DFT (LDA) run on chalcopyrite copper aluminum ditelluride, titanium-for-copper substitution (Ti(Cu)), site fraction 1/8 (remark: doubtful: it includes the strain energy of another functional's geometry) finished: substitutional energy = 1.42 eV
r2SCAN+D4 run on sodium hydrosulfide (NaHS) (R3m), (11-20)-oriented surface, film 19.9 angstroms in thickness finished: ionization potential (IP) = 5.66 eV
HISS run on Sn3Pt7(1 0 0) (C2/m), film 22.8 angstroms in thickness finished: workfunction = 4.62 eV
rVV10 run on ReMo3S4Se4 (Imm2) finished: average DOS within approximately ±0.4 eV of the Fermi level = 0.261 states/eV per atom
DFT (r2SCAN) run on IrMoTaTi, (110) surface slab, about 9 Å thick, with rhodium in place of the outermost iridium finished: average DOS within approximately ±0.2 eV of the Fermi level = 0.638 states/eV per atom
DFT-PBEsol run on Cu3Au-type Ir3Ti(1 1 1), film 8.9 angstroms in thickness finished: workfunction = 5.14 eV
HISS run on SnIn3Au10Co2 (Cm) (remark: doubtful: it includes the strain energy of another functional's geometry) finished: excess enthalpy over a mechanical mixture of Pm CoAu5In2 and Pm CoAu5Sn2 = -13.08 meV/atom
PET-OMat-S (machine-learned potential) run on Cu2AgPS4 (Pmn21), manganese-for-phosphorus substitution (Mn(P)), site fraction 1/4 finished: substitutional energy = -0.24 eV
vdW-DF3-opt1 run on sodium disulfide (NaS) (I4/mmm) finished: average volume per atom = 28.5 Å³/atom [experiment: NaS (R-3m): volume = 26.23 Å³/atom (diffraction)]
DFT (r2SCAN) run on MgTi2Pd4Zn (R-3m), neutral Pd vacancy (14-fold site), 32-atom cell finished: average DOS within approximately ±0.4 eV of the Fermi level = 0.761 states/eV per atom
hybrid DFT (HSE06) run on SnGeTe2 (Cm), (010) surface, 8.6 Å film finished: calculated Eg = 0.82 eV
DFT (r2SCAN) run on Cd4NaAs3 (R-3m), bismuth-for-cadmium substitution (Bi(Cd)) (4-fold site), site fraction 1/16 finished: average DOS within approximately ±0.4 eV of the Fermi level = 0.145 states/eV per atom
DFT-PBEsol run on BiRuAs(0 1 0) (P21/c), film 9.7 angstroms in thickness finished: γ_surf = 1.05 J/m2
DFT-PBEsol run on MnAsSe (P21/c) finished: minimum optical phonon frequency ω_min at the Γ point (imaginary modes negative) = 85.99 cm^-1
DFT-PBEsol run on InSrP (P3m1), zinc-for-indium substitution (Zn(In)), site fraction 1/9 (remark: doubtful) finished: substitutional energy = 0.41 eV
hybrid DFT (HSE06) run on GaLa3O(0 1 0) (C2/m), film 8.7 angstroms in thickness (remark: doubtful: it includes the strain energy of another functional's geometry) finished: γ_surf = 0.79 J/m2
r2SCAN+rVV10 run on LaCr4Cu3O12 (Im-3), Cl substituting for O, 1 in 24 (remark: doubtful) finished: average DOS within approximately ±0.4 eV of the Fermi level = 0.322 states/eV per atom, spin polarization ratio near the Fermi energy = 81.88 %, net magnetic moment of the simulation cell (spin only) = 15 Bohr magnetons, largest atomic spin magnetic moment = 2.128 Bohr magnetons
DFT (r2SCAN) run on Ni2W(10-10) (P6/mmm), film 7.0 angstroms in thickness finished: workfunction = 4.92 eV
mBEEF run on CuTaNbSb3 (I212121) finished: calculated Eg = 0.00 eV
DFT (r2SCAN) run on Ti3PdNi2 (P4/mmm), (110) surface, 7.9 Å film finished: γ_surf = 1.74 J/m2
HSE06+D3 run on Hf2ZrTiSe8 (P2), sheet, 2 layers finished: avg. NN distance rNN = 2.606 Å, height difference Δz between the highest and lowest atoms = 9.489 Å, average interlayer distance d = 6.327 Å
hybrid DFT (HSE06) run on Ta2Zr3HfN6 (Cm), oxygen-for-nitrogen substitution (O(N)) (next to 2 Hf, 2 Ta and 2 Zr), site fraction 1/18 finished: average DOS within approximately ±0.4 eV of the Fermi level = 0.284 states/eV per atom
DFT-PBEsol run on TaTiMg (P4/nmm), aluminum-for-magnesium substitution (Al(Mg)), doped with 12.5% aluminum finished: average DOS within approximately ±0.4 eV of the Fermi level = 0.976 states/eV per atom
DFT-PBEsol run on MnW4(1 0 0) (I4/m), film 10.3 angstroms in thickness (remark: doubtful) finished: γ_surf = 3.71 J/m2